We ran DFT (PBEsol) on cubic Au12ZnCu3 (Im-3m, no. 229) and found that its volume is 16 Å³ per atom.

We ran r2SCAN meta-GGA on a (010)-oriented film of YPt2In (approximately 9 Å thick, indexed in the ordered unit cell, with Cd on the outermost In sites) and found that its work function is 4.2 eV.

We ran DFT (PBEsol) on substitutional aluminum on the gallium site (Al_Ga) in tetragonal V5Ga2Si (I4/mcm, no. 140) (with 12.5% aluminum) and found that its density of states within about 0.4 eV of the Fermi level is 0.617 states/eV per atom.

When a (11-20)-oriented trigonal Sr6Pt2Pd surface (P-31m, no. 162) (film thickness 11.0 Å) is calculated with HSE06 hybrid DFT, the work function is 2.5 eV.

When a (100)-oriented tetragonal Rb2MgCl2Br2 surface (I4/mmm, no. 139) (film thickness 12.5 Å) is calculated with r2SCAN meta-GGA, the calculated smallest direct gap is 4.683 eV.

We ran HSE06 hybrid DFT on monoclinic CaPt2AuO6 (C2/m, no. 12) and found that its density of states within about 0.4 eV of the Fermi level is 0.189 states/eV per atom.

We ran PET-OMAD-S (machine-learned potential) on a (10-10)-oriented hexagonal Zr6GeSb2 surface (P-62m, no. 189) (film thickness 13.0 Å) and found that its surface energy is 1.5 J/m².

We ran BEEF-vdW on a neutral silver monovacancy (V_Ag) in monoclinic Ti3AgAl4 (P2/m, no. 10) (32-atom supercell, elemental reference states) (remark: doubtful: it includes the strain energy of another functional's geometry) and found that its defect formation energy is 0.6 eV.

Experimentally, undoped Ag3PS4 (Pmn21) has an optical gap of 2.43 eV (at room temperature, by diffuse reflectance). We ran r2SCAN+rVV10 on substitutional zirconium on the silver site (Zr_Ag) (site 1 of 2) in orthorhombic silver thiophosphate (Ag3PS4) (Pmn21, no. 31) (1/12 substitution) (remark: doubtful) and found that its calculated widest gap near the Fermi level is 0.585 eV.

We ran SevenNet-l3i5+D3(BJ) (machine-learned potential) on monoclinic Sc4Te5Se (C2, no. 5) and found that its volume is 28 Å³ per atom.

When neutral antisite germanium on the aluminum sublattice (Ge_Al) in tetragonal YAlGe (I4/mmm, no. 139) (30-atom supercell, elemental reference states) is calculated with optB88-vdW (remark: doubtful: it includes the strain energy of another functional's geometry), the defect formation energy is 0.6 eV.

We ran DFT (PBEsol) on rhombohedral La6SeSO6 (R3, no. 146) and found that its energy of mixing from La3SO3 and La3SeO3 in the R-3 structure is 2.645 meV/atom.

We ran r2SCAN meta-GGA on substitutional rubidium on the barium site (Rb_Ba) (site 1 of 2) in orthorhombic Ba4GaTaO8 (Cmmm, no. 65) (with 8.33% rubidium) and found that its net spin moment of the cell is 1 μB and its largest spin moment on one atom is 0.205 μB.

We ran MS-B86bl on a neutral native molybdenum interstitial (Mo_i) in hexagonal ZrMoN2 (P-6m2, no. 187) (32-atom supercell, elemental reference states) (remark: doubtful: it includes the strain energy of another functional's geometry) and found that its defect formation energy is 4.1 eV.

When trigonal Sn4Te5 (P-3m1, no. 164) is calculated with DFT-LDA, the energy of formation is -0.2 eV per atom.

When monoclinic ScAg3As2O8 (C2/m, no. 12) is calculated with HSE06 hybrid DFT, the lattice constant a is 9.105 Å, the lattice constant b is 5.784 Å, the lattice constant c is 7.253 Å, the density is 5.635 g/cm³, the mean distance to the nearest neighbour is 1.842 Å and the β of the conventional cell is 94.15 °.